## α-magnesium sulfate
r²SCAN results
ΔEf: -2.15 eV atom⁻¹
measured: formation enthalpy -1284.9 kJ/mol (298 K)

## monoclinic H4MgZnO4 in C2/m, no. 12
PBE+D3(BJ) results
ΔEf: -1.47 eV atom⁻¹

## monoclinic WMoSe3Te in C2/m, no. 12
rev-vdW-DF2 results
ΔEf: -0.49 eV atom⁻¹

## trigonal magnesium cadmium zinc oxide (Mg3CdZn4O8) in P3m1, no. 156
MACE-MPA-0+D3(BJ) (machine-learned potential) results
ΔEf: -1.99 eV atom⁻¹

## orthorhombic zirconium nickel silicide (ZrNiSi2) in Pmn2_1, no. 31
PBE results
remark: doubtful: it includes the strain energy of another functional's geometry
ΔEf: -0.64 eV atom⁻¹

## orthorhombic lanthanum hafnium zirconium oxide (La2HfZrO7) in Imma, no. 74
MACE-MPA-0 (machine-learned potential) results
ΔEf: -3.71 eV atom⁻¹

## monoclinic CuGaAsCl in Cc, no. 9
PBE+D4 results
remark: doubtful: it includes the strain energy of another functional's geometry
ΔEf: -0.26 eV atom⁻¹

## orthorhombic Ni-Cu-Sn compound Ni2CuSn in Ama2, no. 40
MACE-MPA-0 (machine-learned potential) results
ΔEf: -0.12 eV atom⁻¹

## Sn3Ge3N8 in P-6
PBE results
remark: doubtful: it includes the strain energy of another functional's geometry
ΔEf: 0.22 eV atom⁻¹

## Janus PtSSe in P3m1, no. 156
r²SCAN results
remark: doubtful: it includes the strain energy of another functional's geometry
ΔEf: -0.41 eV atom⁻¹

## orthorhombic magnesium germanium arsenide in Pna2_1, no. 33
PET-OMat-S (machine-learned potential) results
ΔEf: -0.26 eV atom⁻¹

## Li3AgC2O6 in P1
PBEsol results
ΔEf: -1.63 eV atom⁻¹

## orthorhombic Bi2SnGeO7 in Imma, no. 74
rSCAN results
remark: doubtful: it includes the strain energy of another functional's geometry
ΔEf: -1.65 eV atom⁻¹

## LaZn2InAs in P4/nmm
PBE results
ΔEf: -0.45 eV atom⁻¹

## Mg2SnZn3S3Se3 in P31m
r²SCAN results
remark: doubtful: it includes the strain energy of another functional's geometry
ΔEf: -0.91 eV atom⁻¹

## rhombohedral SnAl2GeO6 in R3, no. 146
SevenNet-0 (machine-learned potential) results
ΔEf: -2.07 eV atom⁻¹

## orthorhombic barium monosilicide in Cmcm, no. 63
PBE results
remark: doubtful: it includes the strain energy of another functional's geometry
ΔEf: -0.38 eV atom⁻¹
measured: formation enthalpy -100 kJ/mol (give or take 0.03, by Knudsen effusion)

## Co2Cu in P2/m
PBEsol results
ΔEf: 0.14 eV atom⁻¹

## hexagonal boron arsenide in P6_3/mmc, no. 194
PET-MAD-S 1.6 (machine-learned potential) results
remark: doubtful: it includes the strain energy of another functional's geometry
ΔEf: 0.25 eV atom⁻¹

## rhombohedral cadmium tin telluride (CdSnTe3) in R3m, no. 160
PET-OMat-S (machine-learned potential) results
ΔEf: -0.19 eV atom⁻¹

## NaLi5Cl4Br2 in C2/m
r2SCAN+D3(BJ) results
remark: doubtful: it includes the strain energy of another functional's geometry
ΔEf: -2.06 eV atom⁻¹

## monoclinic indium gallium aluminum nitride (In3Ga2AlN6) in Cm, no. 8
PBEsol+D3(BJ) results
remark: doubtful: it includes the strain energy of another functional's geometry
ΔEf: -0.47 eV atom⁻¹

## tetragonal Zn4Se2TeS in I-42m, no. 121
r²SCAN results
ΔEf: -0.79 eV atom⁻¹

## zinc-blende gallium antimonide in F-43m, no. 216
PW91 results
remark: doubtful: it includes the strain energy of another functional's geometry
ΔEf: -0.16 eV atom⁻¹
measured: formation enthalpy -41.8 kJ/mol (298 K)

## trigonal Fe-Co compound FeCo2 in P-3m1, no. 164
SevenNet-0 (machine-learned potential) results
remark: doubtful: it relaxed to a cell whose proportions differ from the given one's by over 8%
ΔEf: 0.03 eV atom⁻¹

## orthorhombic germanium telluride in Pnma, no. 62
PET-OMat-S (machine-learned potential) results
ΔEf: -0.09 eV atom⁻¹
measured: GeTe (R3m): formation enthalpy -33.4 kJ/mol (298 K)

## trigonal Ti2VCN2 in P-3m1, no. 164
PBE results
remark: doubtful
ΔEf: -1.23 eV atom⁻¹

## tetragonal La3YO4I4 in I4mm, no. 107
vdW-DF-cx results
ΔEf: -3.10 eV atom⁻¹

## HfWN2 in P-6m2
PBE results
ΔEf: -0.89 eV atom⁻¹

## hexagonal Rb-Li-La compound RbLi4La in P6/mmm, no. 191
PET-OMat-S (machine-learned potential) results
ΔEf: 0.22 eV atom⁻¹

## orthorhombic niobium molybdenum nitride (Nb3MoN4) in Pmm2, no. 25
PBE results
remark: doubtful: it includes the strain energy of another functional's geometry
ΔEf: -0.98 eV atom⁻¹

## hexagonal magnesium rhenium nitride (MgReN2) in P6_3/mmc, no. 194
MACE-MPA-0 (machine-learned potential) results
ΔEf: -0.36 eV atom⁻¹